DFT results

According to PBEsol+D3(BJ), CdIn2SnAs2P2 (Fmm2) has a V/N of 25.7 A^3/atom.

According to r²SCAN+D3(BJ)-ATM+SOC, ScAuZnAl (F-43m) has a V/N of 16.6 A^3/atom.

At the PBEsol level, the hafnium selenide Hf5Se4 (No. 87) shows a V/N of 20.5 A^3/atom.

In experiments on WN (P-6m2), the volume is 10.23 Å³/atom (diffraction). According to r2SCAN, delta-WN (No. 187) has a V/N of 10.2 A^3/atom.

At the r2SCAN level, the Pt-Ag compound Pt2Ag5 (No. 12) shows a V/N of 16.6 A^3/atom.

According to SevenNet-l3i5 (machine-learned potential), the Ti-Pt-Zn-Ga compound Ti2Pt12ZnGa (No. 139) has a V/N of 15.4 A^3/atom.

At the HSE06 level, the Zn-In-Ga-Mg compound Zn8InGa3Mg4 (No. 2) shows a V/N of 17.8 A^3/atom.

According to r²SCAN-L, Ag4Au4Ga2Sb (C2/m) has a V/N of 18.6 A^3/atom.

According to MACE-MPA-0 (machine-learned potential), Sn4Cd4S4TeSe3 (No. 42) has a V/N of 25.1 A^3/atom.

Experimentally, NbSn2 (Fddd) has a volume of 22.12 Å³/atom (diffraction). At the r2SCAN level, the Nb-Sn compound NbSn2 (No. 139) shows a V/N of 20.7 A^3/atom.

At the PBEsol level, LaBiO2Te (No. 11) shows a V/N of 22.6 A^3/atom.

According to r2SCAN, the W-Re-Mo-Sn compound W4ReMo3Sn4 (No. 38) has a V/N of 18.5 A^3/atom.